Computed values

| Compound | Symmetry | Case | Theory | Remark | Result | expt. |
|---|---|---|---|---|---|---|
| Ge2 In1 Li3 Zn1 | R3m | - | r²SCAN+rVV10 | - | volumetric mass density 4.56 g/cm³; E_compound − E_competing phases 70 meV atom⁻¹; E_coh 2.75 eV/atom; DOS(E_F) 0.09 per eV per atom | - |
| double perovskite Ba2InTaO6 | - | - | hybrid DFT (HSE06) | - | net magnetization 0.00 μB per atom | - |
| Cs1 H1 S2 V2 | P4/mmm | transition: Néel | r²SCAN linear response, mean field | - | linear-response MFA antiferromagnetic transition temperature T_N 1594 K | - |
| AgCd2InSe4 | I-4 | - | r²SCAN with spin-orbit coupling | - | r²SCAN valence-band split-off gap Δ_so 0.239 eV; r2SCAN spin splitting at the valence band maximum 0.000 meV; r2SCAN-calculated Rashba SOC parameter α of the VB edge 0.04 eV Å; r2SCAN spin splitting at the conduction band minimum 0.000 meV; CBM Rashba splitting parameter calculated with r²SCAN 0.03 eV Å | - |
| Co1 La1 O1 P1 | P4/nmm | - | DFT (r2SCAN) | the magnetic order is undecided | net magnetization 0.14 μB per atom | net moment = 0.0825 μB/atom (at 2 K, from Arrott plots of the magnetisation, on a powder) |
| Ba1 Se3 Ta1 | P63/mmc | - | HSEsol | - | net magnetization 0.00 μB per atom | - |
| Er7 Po2 Si2 | Imm2 | - | DFT (r2SCAN) | - | E_form -0.77 eV/atom | - |
| Ba2 H5 O9 P3 | P1 | no spin | DFT (r2SCAN) | - | cell volume per atom 13.9 Å³/atom | - |
| Cr1 Cu1 O4 | Cmcm | - | DFT-PBE | - | cell volume per atom 12.5 Å³/atom | - |
| As1 F4 K1 | C2 | - | hybrid DFT (HSE06) | - | computed band gap 6.22 eV | - |
| Pb2 Pd3 Te1 | Cmcm | - | DFT (r2SCAN) | - | volumetric mass density 10.86 g/cm³; E_compound − E_competing phases 34 meV atom⁻¹; E_coh 3.71 eV/atom; DOS(E_F) 0.44 per eV per atom | - |
| Ac2 Ca1 Ge1 O6 | R-3 | - | hybrid DFT (HSE06) | - | net magnetization 0.00 μB per atom | - |